First-principles data

Task: estimate the HSE06@PBE result for monoclinic SnSiO4 [C2, No. 5] (+3% biaxial strain in the (100) plane, other dimensions held).
Answer: calculated smallest direct gap 3.972 eV

Q: What does PBE give for BaSrTi2O6 [P4mm]?
A: The calculated band-gap energy is 1.80 eV.
In the lab, Ba0.5Sr0.5TiO3 (alloy, Pm-3m) shows an optical gap of 3.05 eV (film, spin-coated at 5500 rpm on Si, annealed at 850 C, Tauc plot from reflectance).

Q: What does PBE+D3(BJ) give for In2PBr [Pmn21] (+1.5% uniaxial strain along [100])?
A: The V/N is 29.7 Å³ per atom.

Q: What does vdW-DF-C09 give for CaAgGe [P-62m]?
A: The V/N is 20.9 Å³ per atom.

Q: What does LDA give for monoclinic CdSnGe2O7 [C2, No. 5] (-2.4% biaxial strain in the (001) plane)?
A: The V/N is 12.3 Å³ per atom.

Task: estimate the PBE result for monoclinic SnGe4Te5 [Cm, No. 8] (+1.2% biaxial strain in the (001) plane).
Answer: calculated smallest direct gap 0.489 eV

Q: What does r²SCAN give for tetragonal Ga4Sn3Ge [I-42m, No. 121]?
A: The heat of formation is 0.17 eV per atom.

Task: estimate the MACE-MPA-0 (machine-learned potential) result for rutile VO2 [P4_2/mnm, No. 136].
Answer: arithmetic mean of the Voigt and Reuss shear moduli 85.01 GPa, aggregate Young's modulus Y (VRH) 224.6 GPa, elastic stiffness c11 270.0 GPa, elastic stiffness c12 165.6 GPa, elastic stiffness c13 169.5 GPa and elastic stiffness c33 347.2 GPa

Q: What does TPSS give for gamma-MgH2 [Pbcn] (+1% biaxial strain in the (001) plane)?
A: The hole effective mass mh* harmonically averaged over directions is 1.093 m_e.

Task: estimate the r²SCAN result for Heusler LiIrGa2 (-1.5% biaxial strain in the (001) plane).
Answer: volumetric mass density 10.29 g/cm3, mean NN distance 2.609 Å, minimum distance from Ga to its nearest neighbors 2.609 Å, longest Ga–neighbour distance in the first coordination sphere 2.609 Å and strain perpendicular to the (001) plane 2.691 %

Task: estimate the PBEsol result for cubic Cd3P2 [Pn-3m, No. 224].
Answer: volumetric mass density 5.752 g/cm3, mean NN distance 2.655 Å, cell parameter a 6.131 Å and ⟨dNN⟩ (Cd site, 4-fold coordination) 2.655 Å
Experimentally, it has a = 6.06 Å (diffraction). Experimentally, Cd3P2 (P42/nmc) has a density of 5.6 g/cm³ (300 K, X-ray).

Task: estimate the SevenNet-l3i5+D3(BJ) (machine-learned potential) result for tetragonal CdHgSe2 [P-4m2, No. 115] (+0.5% biaxial strain in the (001) plane).
Answer: V/N 29.3 Å³ per atom

Task: estimate the PBEsol result for ReMoO6 [P4mm] (+3% uniaxial strain along [100]).
Answer: V/N 13.6 Å³ per atom

Q: What does PBE give for orthorhombic WIrO4 [Pmmm, No. 47] (-0.5% uniaxial strain along [100])?
A: The cell parameter a is 3.011 Å, the b lattice parameter is 6.701 Å, the cell parameter along the c axis is 6.737 Å, the volumetric mass density is 10.75 g/cm3, the mean NN distance is 1.986 Å and the minimum distance from W to its nearest neighbors is 1.949 Å.

Q: What does SevenNet-l3i5 (machine-learned potential) give for trigonal SiGe3 [P3m1, No. 156]?
A: The heat of formation is 0.02 eV per atom.

Task: estimate the PBEsol result for A15 Nb3Pt (at 4 GPa).
Answer: calculated band-gap energy 0.00 eV
When Nb3Pt (A15, Pm-3n) at ambient pressure is measured, the band gap is 0 eV (a metal, no gap).